Simulation summary

Compound  Space group  Case  Functional  Remark  Result  measured
semseyite (Pb9Sb8S21)  -  [100], [010] shear strain component = +2.25%  DFT-PBEsol  -  strain energy Es 0.996 meV/atom; shearing stress 0.571 GPa  -
tetragonal lanthanum yttrium silver oxide LaY3Ag4O4  I4mm  under biaxial strain of +2% in the (100) plane  DFT-HSE06  -  DOS within ~0.4 eV of EF 0.184 states/eV per atom  -
monoclinic CdSbS2Cl  C2/m  -  DFT-PBEsol  -  V/N 23.0 Å^3/atom  CdSbS2Cl (Pnma): volume = 23.80 Å³/atom (293 K, diffraction)
triclinic C5H4N2O3Se2  P-1  P = 6 GPa  HSE06+D3  -  longest C bond length in the first coordination shell 1.483 Å; ΔV/V0 -19.65 %  -
rhombohedral SiGe4  R-3m  P = 3 GPa  DFT-HSE06  -  unit-cell parameter a 3.932 Å; unit cell dimension c 48.12 Å; mass density 4.927 g/cm^3; mean NN distance 2.400 Å; shortest Si–neighbor distance in the first coordination shell 2.380 Å; longest Si bond length in the first coordination shell 2.380 Å  -
monoclinic lanthanum yttrium arsenide LaY5As6  C2/m  +2% biaxial strain parallel to (010), zero out-of-plane strain  DFT-r2SCAN  -  mean NN distance 2.946 Å; shortest As–neighbor distance in the first coordination shell 2.922 Å; longest As bond length in the first coordination shell 3.063 Å  -
monoclinic calcium aluminum gallium selenide Ca2Al3GaSe8  Pm  -  DFT-HSE06  -  ΔHf -1.31 eV atom⁻¹  -
rhombohedral barium bismuth fluoride BaBiF6  R-3m  P = 8 GPa  DFT-r2SCAN  -  ΔV/V0 -10.11 %  -
tetragonal sodium zinc tin selenide Na2ZnSnSe4  I-42m  P = 2 GPa  DFT-r2SCAN  -  V/N 22.9 Å^3/atom  -
cubic intermetallic ZnIn2  Fm-3m  -  DFT-PBEsol  -  isotropic Poisson ratio (VRH) 0.377; longitudinal acoustic velocity (polycrystalline average) 3.078 km s⁻¹; transverse sound velocity vt of the polycrystalline aggregate 1.367 km s⁻¹; ΘD (elastic) 161.7 K  -
AlYCu2  Fm-3m  -  DFT-r2SCAN  -  ΔHf -0.38 eV atom⁻¹  -
tetragonal RbClF  I4/mmm  -  AFQMC  -  cohesive energy of the solid 2.988 eV atom⁻¹  -
trigonal barium iron tin oxide Ba3FeSn2O9  P-3m1  P = 10 GPa  DFT-PBEsol  -  DOS within ~0.4 eV of EF 0.191 states/eV per atom; spin polarization ratio near the Fermi energy -6.52 %; max. atomic spin moment ms 2.983 μB  -
hexagonal zirconium scandium carbide ZrScC4  P6/mmm  in the unit cell of ZrScB4  DFT-r2SCAN  -  mean NN distance 2.061 Å; mean distance d_avg of the 3 nearest atoms from the C site 1.821 Å  -
hexagonal barium nickel oxide BaNi4O7  P63/m  in the unit cell of BaFe4O7  DFT-r2SCAN  doubtful  magnetic moment per atom 0.33 μB/atom  -
orthorhombic zirconium telluride ZrTe5  Cmcm  under biaxial strain of -1% in the (001) plane  rev-vdW-DF2  -  V/N 32.9 Å^3/atom  -
tetragonal InAl4As4Sb  I-4m2  +2.4% biaxial strain parallel to (001), zero out-of-plane strain  LAK  -  hole effective mass (harmonic mean over directions) 0.240 mₑ  -
V5RuSi2  P-4m2  -  DFT-HSE06  -  DOS within ~0.2 eV of EF 0.361 states/eV per atom  -
cubic manganese cobalt silicide Mn2CoSi  F-43m  -  rSCAN  -  theoretical band gap Eg 0.00 eV  -
hexagonal CrSi2  -  uniaxially strained by -2% along [11-20]  SCAN+rVV10  -  theoretical lowest direct bandgap 0.870 eV  unstrained CrSi2 (P6222): smallest direct gap = 0.67 eV (optical absorption)
tetragonal CSe2  P42/mnm  [110], [001] shear strain component = +1.5%  HSEsol  doubtful  hole effective mass (harmonic mean over directions) 0.911 mₑ  -
orthorhombic NOCl  Pnma  P = 3 GPa  r²SCANh  -  theoretical lowest direct bandgap 2.706 eV  -
orthorhombic intermetallic Ca3Mg  Cmcm  uniaxial [001] strain of +1.5%, laterally clamped  DFT-PBEsol  -  DOS within ~0.2 eV of EF 1.290 states/eV per atom  -
monoclinic ZrPtSe2Te2  Cm  -  PET-OMat-S (machine-learned potential)  doubtful: it includes the strain energy of another functional's geometry  ΔHf -0.72 eV atom⁻¹  -